DFT results

When neutral interstitial C in ZrVN2 (space group P-3m1) (under -4.5% of biaxial strain in the (0001) plane (on the ordered crystal's own axes), 36-atom cell, from the pure elements) is calculated with SevenNet-0 (machine-learned potential), the formation energy is 3.72 eV. We ran GGA-PBE on monoclinic zinc diphosphide and found that its shortest distance between two atoms is 2.197 Å. When a sheet of 3R-MoSe2 (space group R3m) (3 layers) is calculated with optB88-vdW, the cleavage energy is 0.43 J/m2. We ran DFT-LDA on tellurium (space group C2) and found that its shear modulus (Hill average) is 23.48 GPa, its Young's modulus (Hill average) is 58.68 GPa and its Poisson's ratio (Hill average) is 0.249. As measured, Te (P3121) has a Young's modulus of 41 GPa. As measured, Te (hexagonal, P3121) has a Poisson's ratio of 0.33. As measured, Te (trigonal, P3121) has a shear modulus of 16 GPa. When Sb2OS2 (space group C2/m) is calculated with r2SCAN+D3(BJ), the mean spacing of the layers is 5.353 Å. We ran GGA-PBE on Mn3Sn (space group P63/mmc) and found that its lattice constant a is 5.448 Å, its lattice constant c is 4.314 Å, its density is 8.492 g/cm³, its mean distance to the nearest neighbour is 2.529 Å and its shortest distance between two atoms is 2.463 Å. As measured, Mn3Sn (P63/mmc) has a = 5.676, c = 4.531 Å (Powder XRD of crushed crystals). We ran rSCAN on the ScAlN2(11-20) surface (space group R3m) (8.2 Å film) and found that its theoretical smallest direct gap is 2.197 eV. When the CdAl2(100) surface (space group Immm) (4.3 Å film) is calculated with RPBE, the surface energy is 0.83 J/m2. We ran PET-OMAD-S (machine-learned potential) on LiAlS2 (space group R3m) (remark: without LO-TO splitting) and found that its highest zone-center phonon frequency is 560 cm-1. When the K2NaAlAs2(010) surface (space group Ibam) (7.6 Å film) is calculated with GGA-PBE, the theoretical smallest direct gap is 0.916 eV. We ran PET-MAD-S 1.6 (machine-learned potential) on the Pb2SSe(11-20) surface (space group R-3m) (8.5 Å film) and found that its surface energy is 0.28 J/m2. We ran r²SCAN on neutral interstitial Li in orthorhombic SrCuO2 (32-atom cell) and found that its density of states within about 0.4 eV of the Fermi level is 0.194 states/eV per atom. When Cd3ZnSe4 (space group Cm) is calculated with GGA-PBEsol, the lowest optical phonon at the zone centre (negative if imaginary) is 34.42 cm⁻¹. When Sn3GeTe2Se2 (space group Cm) is calculated with GGA-PBE (remark: doubtful: it includes the strain energy of another functional's geometry), the energy of mixing from Sn3GeTe4 and Sn3GeSe4 in the R3m structure is 11.99 meV/atom. We ran GGA-PBEsol on the elemental ruthenium(001) surface (space group Fm-3m) (9.4 Å film) and found that its surface energy is 3.50 J/m2. We ran GGA-PBE on a nanosheet of HfSTe (under +2% of biaxial strain in its plane) and found that its lattice constant a is 3.875 Å and its height between the outermost atoms is 3.130 Å.